| compound | space group | case | theory | remark | result | observed |
|---|---|---|---|---|---|---|
| AuCuAl4 | Cccm | - | r2SCAN | doubtful: it includes the strain energy of another functional's geometry | formation energy -0.2 eV atom⁻¹ | - |
| GeY2S4 | I-4m2 | - | MACE-MPA-0 (machine-learned potential) | - | average volume per atom 24 Å³/atom | - |
| ScInO3 | R-3 | -0.5% equibiaxial strain in (0001) | HSE06 | - | theoretical Eg (direct) 4.666 eV | - |
| NiTa2 | Fm-3m | - | PBEsol | - | lowest optical-branch frequency at the BZ center (negative for an imaginary mode) 160.2 1/cm | - |
| CaMn3Te4 | P-3m1 | - | PBE | not the ground state | average volume per atom 25 Å³/atom | - |
| alpha-PbO2-type GeO2 | - | - | HSEsol | - | theoretical electronic band gap 3.8 eV | GeO2 (rutile, P42/mnm): band gap 4.68 eV (10 K, optical absorption) |
| Cu2SnHfO4 | Cm | lattice fixed to that of Cu2SnGeO4 | rev-vdW-DF2 | - | density of states within about 0.2 eV of the Fermi energy 0.261 states/eV per atom | - |
| LaZrNO2 | Pmma | pressurized to 2.5 GPa | revPBE | - | CBM effective mass 0.51 m_0 | - |